DFT results

Task: estimate the PBEsol result for tetragonal Mg₃AuAg₂ (space group P4/mmm, no. 123).
Answer: lowest zone-center optical phonon frequency (negative if imaginary) 69.65 cm^-1, basal-plane ρe-ph at 300 K 4.931 uOhm cm, phonon-limited resistivity along the c axis at 300 K 5.339 uOhm cm, electron-phonon mass enhancement parameter λ 0.267 and electron MFP at 300 K 20.52 nm

Task: estimate the vdW-DF2 result for Ca2PbBr6 (space group C2/m).
Answer: lowest zone-center optical phonon frequency (negative if imaginary) 20.55 cm^-1

Task: estimate the r2SCAN result for Sr2RuAlO6 (space group Fm-3m) (+1% biaxial strain in the (001) plane) (remark: not the ground state).
Answer: lowest zone-center optical phonon frequency (negative if imaginary) -43.65 cm^-1

Task: estimate the r2SCAN result for Heusler MnRu₂Sn (remark: not the ground state).
Answer: lowest zone-center optical phonon frequency (negative if imaginary) 178.7 cm^-1

Q: What does MACE-MPA-0 (machine-learned potential) give for orthorhombic TaPt₂ (space group Cmcm, no. 63) (+1.5% [100] uniaxial strain, lateral dimensions fixed)?
A: The lowest zone-center optical phonon frequency (negative if imaginary) is 48.90 cm^-1.

Q: What does PBEsol give for orthorhombic SrZnO₂ (space group Pnma, no. 62) (pressure: 8 GPa)?
A: The lowest zone-center optical phonon frequency (negative if imaginary) is 39.72 cm^-1.

Q: What does PET-OMat-S (machine-learned potential) give for monoclinic Pb₂Zn₂STe₃ (space group Pm, no. 6)?
A: The lowest zone-center optical phonon frequency (negative if imaginary) is 28.57 cm^-1.

Q: What does r2SCAN give for orthorhombic Zr₄RhCu (space group Cmmm, no. 65)?
A: The lowest zone-center optical phonon frequency (negative if imaginary) is 78.00 cm^-1.

Q: What does MACE-MPA-0 (machine-learned potential) give for Sr2K2NiO2S2 (space group I4/mmm) (on the lattice of Sr2K2NiO2Se2)?
A: The lowest zone-center optical phonon frequency (negative if imaginary) is -130.2 cm^-1.

Q: What does PBEsol give for monoclinic PdSeO₄ (space group C2/c, no. 15)?
A: The lowest zone-center optical phonon frequency (negative if imaginary) is 94.69 cm^-1.

Task: estimate the r2SCAN+D3(BJ) result for orthorhombic InS (space group Pnnm, no. 58).
Answer: lowest zone-center optical phonon frequency (negative if imaginary) 41.79 cm^-1, average high-frequency dielectric constant 8.362 and static refractive index n(0) averaged over directions 2.892

Q: What does rVV10 give for rhombohedral Zr₃S₂SeTe₃ (space group R3, no. 146)?
A: The lowest zone-center optical phonon frequency (negative if imaginary) is 69.10 cm^-1.

Task: estimate the PBEsol result for L12 MnPt₃ ((111) in-plane biaxial strain of -1%).
Answer: lowest zone-center optical phonon frequency (negative if imaginary) 125.5 cm^-1

Q: What does Stillinger-Weber (force field) give for rhombohedral CdZn₄Se₂Te₃ (space group R3m, no. 160) (+2% [1-100] uniaxial strain, lateral dimensions fixed)?
A: The lowest zone-center optical phonon frequency (negative if imaginary) is 32.67 cm^-1.

Task: estimate the PET-OMAD-S (machine-learned potential) result for Rh7Pt (space group Fm-3m).
Answer: lowest zone-center optical phonon frequency (negative if imaginary) 128.3 cm^-1

Task: estimate the BEEF-vdW result for orthorhombic MgHg₃Te₄ (space group Amm2, no. 38).
Answer: lowest zone-center optical phonon frequency (negative if imaginary) 14.35 cm^-1

Task: estimate the r2SCAN result for orthorhombic CaCdZn₂S₄ (space group Amm2, no. 38) (ε_[100] = +0.75%, uniaxial).
Answer: lowest zone-center optical phonon frequency (negative if imaginary) 49.69 cm^-1, average high-frequency dielectric constant 5.012 and static refractive index n(0) averaged over directions 2.239

Q: What does PBEsol give for In2Al2N3Sb (space group Pmm2)?
A: The lowest zone-center optical phonon frequency (negative if imaginary) is 39.26 cm^-1.

Q: What does r2SCAN give for cubic NbNi₅ (space group F-43m, no. 216) (pressure: 4 GPa)?
A: The lowest zone-center optical phonon frequency (negative if imaginary) is 104.9 cm^-1.

Q: What does MACE-MPA-0+D3(BJ) (machine-learned potential) give for La6IrO12 (space group R-3)?
A: The lowest zone-center optical phonon frequency (negative if imaginary) is 85.21 cm^-1.

Q: What does rVV10 give for hexagonal InAl₃Te₄ (space group P6₃mc, no. 186)?
A: The lowest zone-center optical phonon frequency (negative if imaginary) is 11.40 cm^-1.

Task: estimate the rVV10 result for tetragonal Pd₅SnSe₂ (space group I4/mmm, no. 139) ((001) in-plane biaxial strain of +3%).
Answer: lowest zone-center optical phonon frequency (negative if imaginary) 63.09 cm^-1

Q: What does LDA give for cubic TiTaNb₂ (space group Fm-3m, no. 225)?
A: The lowest zone-center optical phonon frequency (negative if imaginary) is 137.4 cm^-1.

Task: estimate the rVV10 result for monoclinic F (space group C2/m, no. 12) (pressure: 1.5 GPa).
Answer: lowest zone-center optical phonon frequency (negative if imaginary) 84.84 cm^-1

Q: What does HSE06 give for orthorhombic TaRhPt (space group Imm2, no. 44) (remark: doubtful: it relaxed to a cell whose proportions differ from the given one's by over 8%)?
A: The lowest zone-center optical phonon frequency (negative if imaginary) is 112.4 cm^-1.

Experimentally, unstrained LiNbO3 (R3c) has a thermal conductivity of 5.234 W/(m K) (295 K), a thermal conductivity of 4.5 W/(m K) (single crystal, in the basal plane, 300 K) and a thermal conductivity of 4.4 W/(m K) (single crystal, along c, 300 K).
Task: estimate the PBEsol result for trigonal LiNbO₃ ((0001) in-plane biaxial strain of +1%).
Answer: lowest zone-center optical phonon frequency (negative if imaginary) 143.3 cm^-1, directionally averaged lattice thermal conductivity κL at 300 K 3.428 W/m·K, κL (⊥ c, 300 K) 3.070 W/m·K, κL along the c axis at 300 K 4.143 W/m·K and lattice thermal conductivity (κxx + κyy + κzz)/3 at 300 K with one isotope per element 3.431 W/m·K

Task: estimate the PET-OMat-S+D3(BJ) (machine-learned potential) result for rhombohedral Ag₂HfI₆ (space group R-3, no. 148).
Answer: lowest zone-center optical phonon frequency (negative if imaginary) 15.58 cm^-1

Q: What does r2SCAN give for monoclinic Nb₄CuAgAl₆ (space group C2/m, no. 12)?
A: The lowest zone-center optical phonon frequency (negative if imaginary) is 93.13 cm^-1.

Q: What does MACE-MPA-0 (machine-learned potential) give for NaBiHf2O6 (space group Imm2) (-1% uniaxial strain along [001])?
A: The lowest zone-center optical phonon frequency (negative if imaginary) is -27.95 cm^-1.

Task: estimate the PBEsol result for trigonal Ag₂ZrF₆ (space group P-31m, no. 162).
Answer: lowest zone-center optical phonon frequency (negative if imaginary) 36.23 cm^-1, average high-frequency dielectric constant 2.891, static refractive index n(0) averaged over directions 1.700 and birefringence Δn (ne − no) 0.003

Task: estimate the HSE06 result for tetragonal NbMoPd (space group P4/nmm, no. 129).
Answer: lowest zone-center optical phonon frequency (negative if imaginary) 107.9 cm^-1

Task: estimate the r2SCAN+D4 result for cubic SiC₂N₄ (space group Pn-3m, no. 224) (pressure: 4 GPa).
Answer: lowest zone-center optical phonon frequency (negative if imaginary) -167.2 cm^-1, average high-frequency dielectric constant 2.486, static refractive index n(0) averaged over directions 1.577 and birefringence Δn (ne − no) 0.000